| Compound | Space group | expt. | Method | Remark | Magnetic moment per atom [μB per atom] |
|---|---|---|---|---|---|
| Tl2LuF5 | Cmcm, #63 | - | DFT-r2SCAN | - | 0.00 |
| FeCl2 | C2221, #20 | FeCl2 (R-3m): saturation moment per atom 1.467 μB (single crystal, in a saturating field, 4.2 K, saturation magnetisation above the metamagnetic transition) | DFT-PBE | - | 0.00 |
| VSiSb | P4/nmm, #129 | - | DFT-PBE | - | 0.00 |
| Cs2LiScBr6 | P-3m1, #164 | - | DFT-r2SCAN | - | 0.00 |
| HfPdGe | F-43m, #216 | - | DFT-r2SCAN | - | 0.00 |
| Zr4MoCoSi2 | I4/mcm, #140 | - | DFT-r2SCAN | - | 0.15 |
| Li5O2(O2) | C2/m | - | r2SCAN+rVV10 | the magnetic order is undecided | 0.11 |
| K5IO6 | Cm, #8 | - | DFT-r2SCAN | - | 0.00 |
| Co2GaS3Cl | Cm, #8 | - | DFT-r2SCAN | - | 0.00 |
| CaNi2AlO6 | C2, #5 | - | r2SCAN+rVV10 | the magnetic order is undecided | 0.10 |
| VReCo2Si2 | Imm2, #44 | - | DFT-r2SCAN | - | 0.00 |
| KP5 | Imm2, #44 | - | DFT-r2SCAN | - | 0.00 |
| Pd3Zn4 | Immm, #71 | - | DFT-r2SCAN | - | 0.00 |
| K2CoVO4(OH) | Cc, #9 | - | r2SCAN+U | - | 0.00 |
| KAl2PS6 | I422 | - | DFT-r2SCAN | - | 0.00 |
| Th3Pd3Bi4 | I-43d, #220 | - | DFT-PBE | - | 0.00 |